Computed values

alpha-cristobalite SiO2 [P41212], -0.5% uniaxial strain along [001] by HSE06@PBE -> calculated lowest direct bandgap 7.326 eV [experiment: unstrained SiO2 (P42/mnm): optical gap = 8.75 eV (single crystal, 290 K, optical absorption threshold)]